zircon-type europium vanadate by r2SCAN0 -> atomic volume 14 Å³/atom
alpha-K2Hg3Sn2S8 by RPBE -> atomic volume 33 Å³/atom [experiment: volume 27.20 Å³/atom (293 K, diffraction)]